Simulation summary

At the r2SCAN+D3 level, rock-salt CaS (Fm-3m) shows a TO phonon at Γ of 237 cm⁻¹. When it is measured, the zone-centre TO phonon is 229 cm⁻¹. According to vdW-DF3-opt2, C (Fd-3m) has a lattice constant a of 3.563 Å. In experiments on C (Fd-3m), a = 3.567 Å (diamond, natural diamond). At the HSE06 level, xenotime YPO4 shows a volume of 11.9 Å³ per atom. When it is measured, the volume is 11.90 Å³/atom (diffraction). At the PBE level, orthorhombic SnSe (Pnma, no. 62) shows a formation energy of -0.44 eV per atom. Experimentally, it has a formation enthalpy of -21.7 kcal/mol (298 K, hot-zone calorimetry).